According to GGA-PBEsol, cubic ZrO2 [Fm-3m] has a volume of 10.8 Å³ per atom. As measured, it has a volume of 11.34 Å³/atom (diffraction).
At the B3LYP level, cubic Sr2HfGeO6 [Fm-3m, no. 225] (fixed Sr2HfSnO6 cell) shows a calculated smallest direct gap of 5.329 eV.
At the LDA level, NbP [I41md] (-3% uniaxial strain along [110]) shows a lowest optical phonon at the zone centre (negative if imaginary) of 187.6 cm⁻¹.
At the GGA-PBE level, rhombohedral ScTaPd2Ge2 [R3m, no. 160] shows an electron effective mass of 0.97 electron masses.
At the MACE-MPA-0 (machine-learned potential) level, tetragonal NaPdGa6 [P4/mmm, no. 123] shows a volume of 19.9 Å³ per atom.
At the r²SCAN level, Y3Au3Sb4 [I-43d] (+2.4% biaxial strain in the (001) plane) shows an electron effective mass of 0.27 electron masses.
At the PET-OMAD-S (machine-learned potential) level, GaAlP2 [P-4m2] (+1.2% biaxial strain in the (110) plane) shows a volume of 20.5 Å³ per atom.
According to HSE06@PBE, RbAlSiO4 [P63] (on the lattice of KAlSiO4) has a calculated band gap of 6.43 eV.
According to GGA-PBEsol, rhombohedral lead metaniobate [R3, no. 146] ((0001) plane strained biaxially by +1%) has a hole mass (harmonic mean over directions) of 2.486 m_e.
At the MACE-MPA-0 (machine-learned potential) level, hexagonal AlNbC2 [P-6m2, no. 187] shows a bulk modulus of 185 GPa.
At the r2SCAN+rVV10 level, Y2SnSiO7 [Cm] (on the lattice of Y2GeSiO7) shows a calculated smallest direct gap of 4.346 eV.
At the GGA-PBEsol level, tetragonal gallium bismuthide [P4/nmm, no. 129] shows a density of states within about 0.4 eV of the Fermi level of 0.334 states/eV per atom.